CsNiO₂ in Cmcm, ferromagnetic configuration | PBEsol | max. atomic spin moment ms 0.603 μB
Cs₂K₂HfSe₄ in C222 | r2SCAN | volume per atom 49.2 A^3/atom
LaLuV₂O₈ in I-4m2, (100) biaxial strain, ε = -0.8% | PBEsol | theoretical band gap 2.90 eV
WMo8 in I4/mmm | EAM (force field) | lowest ω_opt(Γ) (< 0 if imaginary) 120.2 cm^-1
NaAu₃ZrSe₂S₂ in Cmm2, using the NaAg₃ZrSe₂S₂ cell parameters | r2SCAN0+SOC | theoretical min. direct gap 1.873 eV | median energy of optical transitions 5.858 eV
C₁₄H₁₀N₂ in P2₁/c, at p = 1 GPa | rVV10 | volume per atom 8.5 A^3/atom [experiment: C14H10N2 (P21/c) at ambient pressure: volume 9.51 Å³/atom (296 K, diffraction)]
Rh2Pt2Cu3 in C2/m, on the lattice of Co2Pt2Cu3 | vdW-DF | theoretical band gap 0.00 eV
D019 Fe3Ge in P63/mmc | r2SCAN | magnetic moment per atom 1.91 μB per atom [experiment: saturation moment per atom 1.43 μB (Ni3Sn type)]
Cu₃AgNb₄O₁₂ in P1, at p = 2.5 GPa | HSE06 | theoretical band gap 1.94 eV
Mg₂CdZnS₄ in P3m1, (0001) biaxial strain, ε = -1.2% | HSE06 | average electron effective mass 0.24 m₀
ZnPo in F-43m | HSE06 | volume per atom 32.1 A^3/atom [experiment: volume 31.39 Å³/atom (diffraction)]
Bi₂Si₃O₉ in P6₃/m, at p = 8 GPa | HLE17 | directionally averaged hole effective mass (harmonic mean) 1.519 m₀